First-principles data

According to phonons alone in r2SCAN, at 300 K, Zr2CS MAX phase (space group P63/mmc) has a mean free path of conduction electrons at room temperature with the r2SCAN meta-GGA of 19.7 nm.
At the r²SCAN level, RuSb2O6 (space group P42/mnm) shows a shear modulus of elasticity of 86 GPa and a Young's modulus of 225 GPa.
At the DD-r2SCANH with spin-orbit coupling level, Sr6GaN5 (space group P63/mcm) shows a calculated VBM–CBM gap of 1.55 eV.
According to r²SCAN, the (1 1 -1) surface of Ca2Si2AsP3 (space group C2) has a surface formation energy of 0.69 J m-2.
According to r²SCAN, Fe-langasite Ba3Fe3SbSi2O14 has a shear modulus of elasticity of 39 GPa and a Young's modulus of 103 GPa.
According to r2SCAN+rVV10, Sr2Mn2Sb2O (space group P63/mmc) has a volumetric mass density of 5.24 g/cc, an E_hull (compound itself excluded from the hull) of -18 meV per atom and a cohesive energy of 4.11 eV/atom.
According to r²SCAN, the (1 0 0) surface of Gd3AlO (space group P4/mbm) has an E_vac − E_F of 2.82 eV.
At the r2SCAN+rVV10 level, Ba3CdO (space group I4/mcm) shows a volume per atom of 32.7 Å^3/atom.
At the r2SCAN+rVV10 level, NiRu3Ga4 (space group Im-3m) shows a shear modulus of elasticity of 107 GPa and a Young's modulus of 277 GPa.
At the r²SCAN level, thiospinel CuIr2S4 shows a volumetric mass density of 8.00 g/cc, an E_hull (compound itself excluded from the hull) of -31 meV per atom, a cohesive energy of 4.77 eV/atom and a N(E_F) of 0.56 per eV per atom. In the lab, CuIr2S4 (Fd-3m) shows a density of 7.84 g/cm³ (cuproiridisite).
At the phonons at Γ and the response to a field (r2SCAN+rVV10) level, ZnCN2 (zinc cyanamide) (space group I-42d) shows a low-frequency dielectric constant used as input to AMSET of 6.8 and an effective polar optical phonon energy of 43 meV.
According to HSE, BaLaInO4 (barium lanthanum indate) (space group Pca21) has a net magnetization of 0.00 μ_B/atom.
According to r²SCAN, YCuSi2 (space group C2/m) (spin-orbit: if heavy) has a r2SCAN logarithmically averaged phonon energy ħω_log, with the spin-orbit coupling correction if any of 13.9 meV and a λ⟨ω²⟩ of 133.5 meV².
According to r²SCAN, the (0 1 0) surface of CsSrSiO3(OH) (space group P21) (remark: may be polar) has a surface formation energy of 0.55 J m-2.
At the GGA-PBEsol level, the (1 0 -1) surface of Ti6N5 (space group C2/m) shows a surface formation energy of 1.77 J m-2.
At the HSE level, m-hafnium dioxide shows a lattice thermal conductivity along the most conductive direction at room temperature from the Boltzmann transport equation with HSE06 of 13.23 W/(m·K).
At the r²SCAN level, thiospinel MnSc2S4 shows an E_form of -1.90 eV/atom.
At the r2SCAN with independent particles and r2SCAN's gap, where absorption reaches 1 per μm level, BiCd2O2(AsO4) (space group Cmc21) (gap: own, wavelength: 589, thickness: 500) (remark: by direct transitions alone, 0.24 eV above the indirect gap) shows a threshold energy hν for an absorption coefficient of 1 per micron of 3.02 eV.
According to r²SCAN, Ti8SnSi7 (space group P-1) has a volume per atom of 15.4 Å^3/atom.
At the r²SCAN level, Sr4V3O10 (space group I4/mmm) (remark: the magnetic order is undecided) shows a max. atomic moment of 0.86 μ_B and a Fermi-level spin polarization magnitude of 98 %.
According to r²SCAN, the (11-21) surface of Ta2Fe3Ga (space group P63/mmc) has a surface formation energy of 2.69 J m-2.
According to r²SCAN, Sc2O3 (scandium(III) oxide) (space group R-3c) has a volume per atom of 11.7 Å^3/atom. As measured, Sc2O3 (Ia-3) has a volume of 11.96 Å³/atom (diffraction).
According to r²SCAN, ScGaO3 (space group P63/mmc) has a volume per atom of 11.0 Å^3/atom.
At the r²SCAN level, AgCuHgSiS4 (space group Pc) (temperature: 300) shows a lattice contribution to the c-axis thermal conductivity at room temperature from Boltzmann transport theory at the r2SCAN level of 0.68 W/(m·K).